Calculated properties

CuCo [P6$_{3}$/mmc] | GGA-PBEsol (remark: without LO-TO splitting) | ω$_{max}$(Γ): 282 cm^-1
Al2CO [P-6m2] | GGA-PBE (remark: without LO-TO splitting) | ω$_{max}$(Γ): 737 cm^-1
MoW [Cmmm] | r²SCAN (remark: without LO-TO splitting) | ω$_{max}$(Γ): 251 cm^-1
InTe (indium(II) telluride) [P$\bar{6}$m2] | PET-OMat-S+D3(BJ) (machine-learned potential) (remark: without LO-TO splitting) | ω$_{max}$(Γ): 201 cm^-1
CuTlO [P4$_{3}$22] | GGA-PBEsol (remark: without LO-TO splitting) | ω$_{max}$(Γ): 657 cm^-1
Al$_{6}$WTi [P4/mmm] | r²SCAN (remark: without LO-TO splitting) | ω$_{max}$(Γ): 383 cm^-1
HfSeO, free-standing 2D crystal, biaxially strained in plane by +1% | GGA-PBEsol (remark: without LO-TO splitting) | ω$_{max}$(Γ): 445 cm^-1
double perovskite NbScBa$_{2}$O$_{6}$, under biaxial strain of -1.6% in the (001) plane | GGA-PBEsol (remark: without LO-TO splitting) | ω$_{max}$(Γ): 824 cm^-1
wurtzite indium(III) nitride | PET-OMat-S (machine-learned potential) (remark: without LO-TO splitting) | ω$_{max}$(Γ): 536 cm^-1 [observed: InN (F-43m): highest zone-centre phonon = 457 cm⁻¹ (film, Raman scattering)]
CuRuNb$_{2}$ [P4/mmm] | GGA-PBEsol (remark: without LO-TO splitting) | ω$_{max}$(Γ): 216 cm^-1
SnSiO$_{4}$ [F$\bar{4}$3m] | GGA-PBE (remark: without LO-TO splitting) | ω$_{max}$(Γ): 1065 cm^-1
Ga$_{2}$Co$_{2}$Ce [I4/mmm] | PET-OMat-S (machine-learned potential) (remark: without LO-TO splitting) | ω$_{max}$(Γ): 277 cm^-1
ScGa2AlN4 [P-42m], at 12 GPa | GGA-PBEsol (remark: without LO-TO splitting) | ω$_{max}$(Γ): 736 cm^-1
Sb$_{4}$SeTe$_{5}$ [P1] | SevenNet-0+D3(BJ) (machine-learned potential) (remark: without LO-TO splitting) | ω$_{max}$(Γ): 169 cm^-1
NaH [Fm-3m], -1% biaxial strain in the (001) plane | GGA-PBE (remark: without LO-TO splitting) | ω$_{max}$(Γ): 526 cm^-1 [observed: unstrained NaH (Fm-3m): highest zone-centre phonon = 500.3 cm⁻¹ (powder, zone-centre TO phonon)]
TiO2 [P3221], +0.8% biaxial strain in the (0001) plane | Buckingham (force field) (remark: without LO-TO splitting) | ω$_{max}$(Γ): 917 cm^-1 [observed: unstrained TiO2 (rutile, P42/mnm): highest zone-centre phonon = 826 cm⁻¹ (Raman-active B2g mode)]
δ-titanium mononitride | GGA-PBE (remark: without LO-TO splitting) | ω$_{max}$(Γ): 506 cm^-1
H2PbRu2As2O10 [C2/m] | PET-OMat-S (machine-learned potential) (remark: not the ground state; without LO-TO splitting) | ω$_{max}$(Γ): 3140 cm^-1
Al$_{12}$CuRu [Amm2], under 2.5 GPa | GGA-PBEsol (remark: without LO-TO splitting) | ω$_{max}$(Γ): 439 cm^-1
B2 caesium chloride, under biaxial strain of +0.75% in the (001) plane | GGA-PBEsol (remark: without LO-TO splitting) | ω$_{max}$(Γ): 90 cm^-1 [observed: CsCl (Pm-3m): highest zone-centre phonon = 101 cm⁻¹ (film, far-infrared transmission)]
MoTi [Cmmm] | GGA-PBE (remark: without LO-TO splitting) | ω$_{max}$(Γ): 228 cm^-1
Cd$_{2}$SSe [P3m1] | r²SCAN (remark: without LO-TO splitting) | ω$_{max}$(Γ): 261 cm^-1
CaF2-type platinum dialuminide, under biaxial strain of +1% in the (001) plane | PET-OMAD-S (machine-learned potential) (remark: without LO-TO splitting) | ω$_{max}$(Γ): 302 cm^-1
L10 NiFe [P4/mmm], +3% biaxial strain in the (100) plane | GGA-PBEsol (remark: without LO-TO splitting) | ω$_{max}$(Γ): 266 cm^-1